Simulation summary

Formula & Space group & experiment & Method & Remark & Result \\
\hline
Mo$_2$Nb & Fmmm, no. 69 & - & MACE-MPA-0 (machine-learned potential) & - & Hill shear modulus 89.01 GPa; modulus of elasticity (Hill average) 241.1 GPa; VRH Poisson's ratio 0.354; longitudinal sound speed in the polycrystalline material 6.410 km/s; polycrystalline shear wave velocity 3.047 km/s; Debye temperature from elastic constants 401.3 K \\
Al$_2$NP & R3m, no. 160 & - & GGA-PBEsol & - & Hill shear modulus 53.36 GPa; modulus of elasticity (Hill average) 138.4 GPa; C$_{11}$ 181.2 GPa; C$_{12}$ 66.25 GPa; C$_{13}$ 68.83 GPa; C$_{33}$ 270.0 GPa \\
Ce2FeAlO6 & P4/mmm & - & PET-OMat-S (machine-learned potential) & - & Hill shear modulus 90.44 GPa; modulus of elasticity (Hill average) 212.8 GPa; C$_{11}$ 227.6 GPa; C$_{12}$ 45.40 GPa; C$_{13}$ 50.20 GPa; C$_{33}$ 239.3 GPa \\
Ru$_2$NbTa & P4/mmm, no. 123 & - & PET-OMat-S (machine-learned potential) & - & Hill shear modulus 74.95 GPa; modulus of elasticity (Hill average) 202.4 GPa; C$_{11}$ 355.3 GPa; C$_{12}$ 148.7 GPa; C$_{13}$ 177.3 GPa; C$_{33}$ 310.7 GPa \\
GeSiO$_4$ & I$\bar{4}$, no. 82 & - & SevenNet-0 (machine-learned potential) & - & Hill shear modulus 23.77 GPa; modulus of elasticity (Hill average) 53.87 GPa; C$_{11}$ 65.68 GPa; C$_{12}$ -19.44 GPa; C$_{13}$ 19.19 GPa; C$_{33}$ 65.58 GPa \\
NbAs (niobium arsenide) & I4$_1$md, no. 109 & - & GGA-PBEsol & doubtful & Hill shear modulus 91.76 GPa; C$_{44}$ 85.89 GPa \\
Al$_2$PAs & R3m, no. 160 & - & SevenNet-l3i5 (machine-learned potential) & - & Hill shear modulus 36.16 GPa; modulus of elasticity (Hill average) 93.69 GPa; C$_{11}$ 133.7 GPa; C$_{12}$ 53.69 GPa; C$_{13}$ 42.53 GPa; C$_{33}$ 142.9 GPa \\
marcasite-type ruthenium diantimonide & Pnnm, no. 58 & Debye temperature = 359 K (single crystal, calorimetric, specific heat) & GGA-PBEsol & - & Hill shear modulus 85.04 GPa; modulus of elasticity (Hill average) 210.0 GPa; VRH Poisson's ratio 0.235; longitudinal sound speed in the polycrystalline material 5.197 km/s; polycrystalline shear wave velocity 3.060 km/s; Debye temperature from elastic constants 365.9 K \\
B1 indium nitride & - & - & optB88-vdW & - & Hill shear modulus 95.59 GPa; modulus of elasticity (Hill average) 238.0 GPa; C$_{11}$ 253.1 GPa; C$_{12}$ 106.5 GPa; C$_{44}$ 114.2 GPa; VRH Poisson's ratio 0.245 \\
AlN & F-43m & AlN (P63mc): shear modulus = 137 GPa (ceramic, 298 K); AlN (phase not stated): Young's modulus = 320 GPa (ceramic, density 3.0 g/cm3) & GGA-PBE & - & Hill shear modulus 120.7 GPa; modulus of elasticity (Hill average) 299.9 GPa; C$_{11}$ 282.8 GPa; C$_{12}$ 149.6 GPa; C$_{44}$ 179.6 GPa \\
PdGaMn$_6$N$_2$ & Fm$\bar{3}$m, no. 225 & - & PET-OMat-S (machine-learned potential) & - & Hill shear modulus 20.71 GPa; modulus of elasticity (Hill average) 58.16 GPa; C$_{11}$ 128.6 GPa; C$_{12}$ 87.51 GPa; C$_{44}$ 20.81 GPa \\
Hg$_2$Cd$_4$S$_5$Te & P3m1, no. 156 & - & GGA-PBE & doubtful: the k-mesh, or the interpolation on it, may be too coarse & Hill shear modulus 13.08 GPa; modulus of elasticity (Hill average) 35.97 GPa; C$_{11}$ 69.35 GPa; C$_{12}$ 42.04 GPa; VRH Poisson's ratio 0.375; longitudinal sound speed in the polycrystalline material 3.401 km/s \\